Simulation summary

Within DFT-PBE, wurtzite BeS is found to have a computed direct band gap of 5.090 eV.
Ga4InAlAs6 (Cm) was studied in PBE+D3(BJ), where its computed direct band gap equals 0.475 eV.
Within vdW-DF2, Ga3Sc2YN6 (C2) ((010) in-plane biaxial strain of +1.5%) is found to have a computed direct band gap of 1.597 eV.
Within DFT-PBEsol, NaSbO3 (Cmcm) is found to have a computed direct band gap of 0.994 eV. Measurements on NaSbO3 (ilmenite, R-3) find a band gap of 3.6 eV.
MgO2 (R-3m) was studied in HSE06@PBE, where its computed direct band gap equals 4.476 eV. As measured, MgO2 (Pa-3) has an optical gap of 4.41 eV (nanostructure, UV-Vis absorption).
Within GW (G0W0 from PBE), Mg4CBr4 (I4/mmm) (under 6 GPa pressure) is found to have a computed direct band gap of 1.968 eV.
Within r²SCAN+D3(BJ), zinc blende CdTe (F-43m) ((001) in-plane biaxial strain of +1.5%) is found to have a computed direct band gap of 1.126 eV. When unstrained CdTe (F-43m) is measured, the band gap is 1.5 eV (bulk).
cubic perovskite PbCsCl3 ((111) in-plane biaxial strain of -0.8%) was studied in GW (G0W0 from PBE), where its computed direct band gap equals 3.143 eV.
Within TPSS, trigonal Se is found to have a computed direct band gap of 1.106 eV. In the lab, Se (P3121) shows a smallest direct gap of 1.95 eV (at an unstated temperature).
Within DFT-PBE, Al2BiLaO6 (P-3m1) is found to have a computed direct band gap of 2.536 eV.
Ge2Bi4Se3Te5 (R3m) was studied in HSEsol (remark: doubtful: the step to a band edge, which was taken from another method's bands, may not hold here), where its computed direct band gap equals 0.220 eV.
TaKO3 (Cmcm) was studied in PW91, where its computed direct band gap equals 4.055 eV. Experiment gives TaKO3 (Pm-3m) a smallest direct gap of 4.15 eV (295 K, spectroscopic ellipsometry).
Within PBE0@PBE, LiNaO (P4/nmm) (-2.4% biaxial strain in the (001) plane, other dimensions held) is found to have a computed direct band gap of 6.078 eV.
Within DFT-PBEsol, Zn2TeS (P-4m2) is found to have a computed direct band gap of 0.909 eV.
Ga3AlO6 (Cm) (+3% shear strain between [100] and [010]) was studied in HSE06@PBE, where its computed direct band gap equals 4.186 eV. Experimentally, Al0.5Ga1.5O3 (alloy, monoclinic beta, C2/m) has a band gap of 5.15 eV (film, XPS energy loss onset).
Within mBJ, PbHfSr2O6 (Fm-3m) is found to have a computed direct band gap of 3.969 eV.
Within PBE0@PBE, willemite-II Si3N4 (I-43d) is found to have a computed direct band gap of 6.436 eV. Experiment gives Si3N4 (γ, spinel, Fd-3m) a band gap of 5.05 eV (direct).
Mo2Se3Te (Imm2) ((010) in-plane biaxial strain of +1.5%) was studied in r²SCAN+D3(BJ), where its computed direct band gap equals 0.805 eV. Experiment gives Mo2Se3Te (alloy, P63/mmc) an optical gap of 1.42 eV (1 layer, photoluminescence peak).
Within AM05, InAlO3 (R3) is found to have a computed direct band gap of 2.340 eV.
Na3As-type Na3Sb was studied in LDA (VWN), where its computed direct band gap equals 0.350 eV. Measurements on Na3Sb (P63/mmc) find a band gap of 1.1 eV (hexagonal, n-type photocathode).
Within GW (G0W0 from PBE), ZnMgO2 (P3m1) ((0001) in-plane biaxial strain of +2%) is found to have a computed direct band gap of 3.344 eV. Experiment gives ZnMgO2 (alloy, P63mc) a band gap of 4.5 eV (film).
Within DFT-HSE06, ZnO (P4/mmm) ((001) in-plane biaxial strain of -1.2%) (remark: doubtful: the step to a band edge, which was taken from another method's bands, may not hold here) is found to have a computed direct band gap of 3.868 eV. Experimentally, unstrained ZnO (hexagonal, P63mc) has a band gap of 3.3 eV.
FeP2S4 (Pnma) (under 3 GPa pressure) was studied in rev-vdW-DF2 (remark: doubtful), where its computed direct band gap equals 0.389 eV.
Within HSE06+D3(BJ), Zn2CaN2 (P-3m1) (at the lattice parameters of SrZn2N2) is found to have a computed direct band gap of 1.254 eV. Measurements on unstrained Zn2CaN2 (crystalline Zn2CaN2, P-3m1) find a band gap of 1.9 eV (powder, 300 K, optical absorption).